Calculated properties

Ba2GaVO6 [Fm-3m], on the lattice of Ba2GaTaO6 by LDA (VWN) → calculated E_gap 1.38 eV
monoclinic Cu2HgGeS2Te2 [C2], -2% biaxial strain in the (010) plane by MS2 → calculated E_gap 0.00 eV
orthorhombic Al5Sn [Cmmm] by hybrid DFT (HSE06) → calculated E_gap 0.00 eV
rhombohedral SrSb2SnO6 [R3] by DFT (LDA) → calculated E_gap 2.83 eV
monoclinic NaCd2ScSe3S [Cm] by hybrid DFT (HSE06) → calculated E_gap 2.64 eV
trigonal Ti2ZrS4Se2 [P3m1], -0.5% biaxial strain in the (0001) plane by HSE06+D3(BJ) (remark: doubtful) → calculated E_gap 0.41 eV
SrCa3As2 [Immm] by hybrid DFT (HSE06) → calculated E_gap 0.00 eV
tetragonal HfPd6Zn [P4/mmm], +1.5% biaxial strain in the (001) plane by mBEEF → calculated E_gap 0.00 eV
CaCl2-type platinum dioxide by M08-SO → calculated E_gap 5.04 eV; vs measured: PtO2 (P-3m1): band gap = 1.3 eV (film, optical)
cubic ZrAgNi4 [F-43m] by DFT (LDA) → calculated E_gap 0.00 eV
sphalerite (zinc sulfide), +2% biaxial strain in the (110) plane, other dimensions held by DFT (PBEsol) → calculated E_gap 1.85 eV; vs measured: unstrained ZnS (sphalerite, F-43m): band gap = 3.54 eV (298 K)
AlSCl [P-1] by r2SCAN+D3(BJ) → calculated E_gap 4.35 eV
rhombohedral ordered AlP0.5As0.25Sb0.25 [R3m], +3% biaxial strain in the (0001) plane, other dimensions held by r2SCAN50 → calculated E_gap 3.26 eV
tetragonal K2CdSiSe4 [I-42m] by LMBJ → calculated E_gap 2.57 eV
CuAgGa2Br8 [C2], at 6 GPa by B3PW91 → calculated E_gap 3.72 eV
tetragonal HfRuCuSi2 [I-4m2], +2.25% biaxial strain in the (001) plane by HISS → calculated E_gap 0.00 eV
TiRuIrAl [F-43m] by M11 → calculated E_gap 5.02 eV
trigonal Ca2SnSe3 [P-3m1] by WC → calculated E_gap 1.18 eV
1T-titanium disulfide [P-3m1] by rVV10 → calculated E_gap 0.00 eV; vs measured: band gap = 0.2 eV (approximate, degenerate semiconductor)
cubic LaAu4In [F-43m] by hybrid DFT (HSE06) → calculated E_gap 0.00 eV
monoclinic InCl2Br [C2/m], +1.5% shear strain between [010] and [001] by HSE06+D3 → calculated E_gap 4.35 eV
monoclinic Pb2HgS3 [C2/m] by DFT (r2SCAN) → calculated E_gap 0.68 eV
cubic TaCr [Pm-3m] by hybrid DFT (HSE06) → calculated E_gap 0.00 eV
tetragonal AgY2Sc [P4/mmm], on the lattice of MgY2Sc by MS-B86bl → calculated E_gap 0.00 eV